Computed values

MACE-MPA-0 (machine-learned potential) predicts that Ta3Nb4WC4 (space group P3m1) has a volume of 13.8 Å³/atom.

GW (G₀W₀@PBE) predicts that rutile germanium dioxide (space group P42/mnm) (+1% (001) biaxial strain, out-of-plane dimension fixed) has a calculated band gap of 3.35 eV. Experiment gives unstrained GeO2 (rutile, P42/mnm) a band gap of 4.68 eV (10 K, optical absorption).

PBE+U gives Ba2LuMn4O8 (space group Cmmm) a largest spin moment on one atom of 4.380 μB.

HSE06@PBE predicts that a free-standing 2D crystal of lithium bromide (ε_biax = +0.8% in plane) has a calculated smallest direct gap of 6.508 eV.